DFT results

1. InGa6As6Sb (Cm), Si substituting for Ga (site 5 of 6), 1 in 18: r²SCAN unit-cell parameter a 7.121 Å, unit-cell parameter b 4.115 Å, lattice parameter c 23.52 Å, average bond length at the dopant site (4 nearest neighbors) 2.417 Å, atomic volume change ΔΩ/Ω$_0$ 0.247 %
2. Fe$_2$Pt$_5$Ni$_7$ (P4/mmm): r²SCAN unit-cell parameter a 2.708 Å, lattice parameter c 24.14 Å
3. NbVN$_2$ (P$\bar{6}$m2), substitutional Sn impurity at the Nb site (Sn$_{Nb}$) (site 2 of 2), 1/12 substitution: r²SCAN unit-cell parameter a 2.879 Å, lattice parameter c 16.22 Å, average bond length at the dopant site (6 nearest neighbors) 2.302 Å, atomic volume change ΔΩ/Ω$_0$ 0.895 %
4. V2IrCoSi2 (Pm): r²SCAN unit-cell parameter a 6.819 Å, unit-cell parameter b 3.919 Å, lattice parameter c 13.03 Å
5. černýite (copper cadmium tin sulphide), substitutional Ag impurity at the Cu site (Ag$_{Cu}$), 1/8 substitution: r²SCAN unit-cell parameter a 5.617 Å, lattice parameter c 10.95 Å, average bond length at the dopant site (4 nearest neighbors) 2.513 Å, atomic volume change ΔΩ/Ω$_0$ 1.807 %
6. LaCu2Sb2Se2O4 (Fmmm), Cd substituting for Cu, 1 in 6: r²SCAN+rVV10 unit-cell parameter a 5.477 Å, unit-cell parameter b 5.489 Å, lattice parameter c 24.84 Å, average bond length at the dopant site (8 nearest neighbors) 2.704 Å, atomic volume change ΔΩ/Ω$_0$ 2.241 %
7. vanadium(III) oxyfluoride (Pnma), substitutional N impurity at the O site (N$_{O}$), 1/8 substitution: HSE unit-cell parameter a 7.065 Å, unit-cell parameter b 3.240 Å, lattice parameter c 5.174 Å, average bond length at the dopant site (4 nearest neighbors) 2.009 Å, atomic volume change ΔΩ/Ω$_0$ 0.149 %
8. Sr$_2$Ag$_4$Zn$_3$In (C222): r²SCAN unit-cell parameter a 6.321 Å, unit-cell parameter b 6.370 Å, lattice parameter c 11.20 Å
9. NaLi$_2$MoF$_6$ (R$\bar{3}$), substitutional Br impurity at the F site (Br$_{F}$), 1/24 substitution: HSE unit-cell parameter a 5.367 Å, lattice parameter c 15.04 Å, average bond length at the dopant site (4 nearest neighbors) 2.678 Å, atomic volume change ΔΩ/Ω$_0$ 3.986 %
10. orthorhombic beryllium silicon nitride, substitutional Cl impurity at the N site (Cl$_{N}$) (site 1 of 2), 6.25% Cl substitution: HSE unit-cell parameter a 5.075 Å, unit-cell parameter b 5.792 Å, lattice parameter c 4.759 Å, average bond length at the dopant site (4 nearest neighbors) 2.228 Å, atomic volume change ΔΩ/Ω$_0$ 5.573 %
11. Mg$_{15}$CdRh$_8$ (Imm2): r²SCAN unit-cell parameter a 8.747 Å, unit-cell parameter b 11.72 Å, lattice parameter c 8.666 Å
12. CsGdZnTe$_3$ (Cmcm): GGA-PBEsol unit-cell parameter a 4.372 Å, unit-cell parameter b 16.79 Å, lattice parameter c 11.58 Å; vs lab value: a = 4.416, b = 16.715, c = 11.699 Å (153 K, diffraction, on the paper's own axes)
13. SrLa$_2$RuO$_6$ (R$\bar{3}$): HSE unit-cell parameter a 6.093 Å, lattice parameter c 13.74 Å
14. KH$_8$N$_3$ (C222$_1$), substitutional C impurity at the N site (C$_{N}$) (3-fold site), 1/18 substitution: r²SCAN unit-cell parameter a 6.840 Å, unit-cell parameter b 9.923 Å, lattice parameter c 6.636 Å, average bond length at the dopant site (3 nearest neighbors) 1.084 Å, atomic volume change ΔΩ/Ω$_0$ 1.402 %
15. magnetite (triiron tetraoxide), substitutional Si impurity at the O site (Si$_{O}$), 6.25% Si substitution: r²SCAN unit-cell parameter a 8.444 Å, average bond length at the dopant site (4 nearest neighbors) 2.253 Å, atomic volume change ΔΩ/Ω$_0$ -0.253 %
16. TaAt$_4$ (C2/m): r²SCAN+D3(BJ) unit-cell parameter a 13.72 Å, unit-cell parameter b 7.897 Å, lattice parameter c 9.655 Å